DFT results

NaCu2InTiSe4 (P-42m) was studied in GGA-PBEsol, where its energy of formation equals -0.61 eV/atom.

Within vdW-DF-C09, La3AuN3 (P4/mmm) is found to have a density of states within about 0.2 eV of the Fermi level of 0.268 states/eV per atom.

Within GGA-PBEsol, Hf4MoWPb2 (P4/mmm, tetragonal) (+3% biaxial strain in the (100) plane, other dimensions held) is found to have a density of states within about 0.2 eV of the Fermi level of 0.563 states/eV per atom and a mean in-plane stress, positive in tension of 6.818 GPa.

Within HSE, cubic Mn3Ga (Fm-3m, cubic) (at 1.5 GPa) (remark: doubtful) is found to have a volume of 15.7 Å³/atom.

Within HSE06+D3, H3PO4 (Cm) (at 1 GPa) is found to have a volume of 8.9 Å³/atom. Measurements on H3PO4 (P212121) at ambient pressure find a volume of 8.64 Å³/atom (295 K, diffraction).

C4H5IN2O (P-1, triclinic) (at 2 GPa) was studied in GLLB-SC (remark: doubtful), where its mean electron mass equals 1.84 m_e.

La2Co2PbGe3Si2 (Ima2, orthorhombic) was studied in HSE, where its density of states within about 0.4 eV of the Fermi level equals 0.279 states/eV per atom.

Within r2SCAN+D3(BJ), C10H24Cu2N4O8 (P-1, triclinic) (at 2 GPa) (remark: not the ground state) is found to have a lowest optical phonon at the zone centre (negative if imaginary) of 71.28 cm⁻¹.

Within r2SCANh, Rb2MgCdF6 (Fm-3m, cubic) (+2% biaxial strain in the (001) plane) is found to have a theoretical band gap of 6.78 eV.

Within PET-OMat-S (machine-learned potential), La5Bi4Sb (Immm, orthorhombic) is found to have a shear modulus (Hill average) of 23.28 GPa, a Young's modulus (Hill average) of 59.92 GPa, a Poisson's ratio (Hill average) of 0.287, a longitudinal speed of sound in a polycrystal of 3.224 km/s, a transverse speed of sound in a polycrystal of 1.762 km/s and an elastic Debye temperature of 176.2 K.

Within HSE, CrCo5Cu2 (I4/mmm, tetragonal) (remark: doubtful: the cell isn't fully relaxed) is found to have a density of states within about 0.2 eV of the Fermi level of 0.309 states/eV per atom, a spin polarisation near the Fermi level of -4.68 % and a largest spin moment on one atom of 3.356 μB.

W2AuSe4 (Fd-3m, cubic) was studied in PET-OMat-S (machine-learned potential), where its bulk modulus equals 87 GPa.

Within rMS-RPBEl, Ga2B3N5 (Cm) (-0.75% biaxial strain in the (010) plane) is found to have a theoretical smallest direct gap of 4.079 eV.

Within GGA-PBEsol, SrGa6 (P4/mmm, tetragonal) is found to have a volume of 20.4 Å³/atom.

Within LDA, RuSi2 (Fm-3m, cubic) is found to have a theoretical band gap of 0.00 eV.

SnSSe (P63mc, hexagonal) (+1% biaxial strain in the (0001) plane) was studied in r2SCAN+D3(BJ), where its lattice constant a equals 3.779 Å, its density equals 5.085 g/cm³, its mean distance to the nearest neighbour equals 2.638 Å, its shortest distance from S to its first shell of neighbours equals 2.611 Å and its longest distance from S to its first shell of neighbours equals 2.611 Å.

Within r2SCAN+SOC, CoCl2 (cobalt chloride) (Fm-3m, cubic) (remark: not the ground state; doubtful: it includes the strain energy of another functional's geometry) is found to have an energy relative to the R-3m structure of 384.6 meV/atom.

HgZn3S4 (P3m1) (-2% biaxial strain in the (0001) plane) was studied in GW (G₀W₀@r2SCAN), where its theoretical band gap equals 1.84 eV.

Ti4ZnRh (P4/nmm, tetragonal) (+1.5% uniaxial strain along [110]) was studied in LDA, where its density of states within about 0.4 eV of the Fermi level equals 0.783 states/eV per atom.

Within r²SCAN, Ge2PbS3 (P-3m1, trigonal) (remark: doubtful: the gap is so narrow that the bands may be crossed or inverted) is found to have a theoretical band gap of 0.07 eV.

Within PET-MAD-S 1.6+D3(BJ) (machine-learned potential), RbPbBi (P63mc, hexagonal) is found to have an energy of formation of -0.38 eV/atom.

Within LDA, SrNbB4 (P6/mmm) is found to have a theoretical band gap of 0.00 eV.

Within MACE-MPA-0 (machine-learned potential), As4SeS2 (R-3m, rhombohedral) (remark: doubtful: it includes the strain energy of another functional's geometry) is found to have an energy of formation of -0.03 eV/atom.

CdTiN2 (I41/amd, tetragonal) was studied in r²SCAN, where its density equals 6.769 g/cm³, its mean distance to the nearest neighbour equals 2.084 Å, its lattice constant a equals 4.450 Å, its lattice constant c equals 9.331 Å and its mean distance from the Ti site to its 6 nearest neighbours equals 2.174 Å.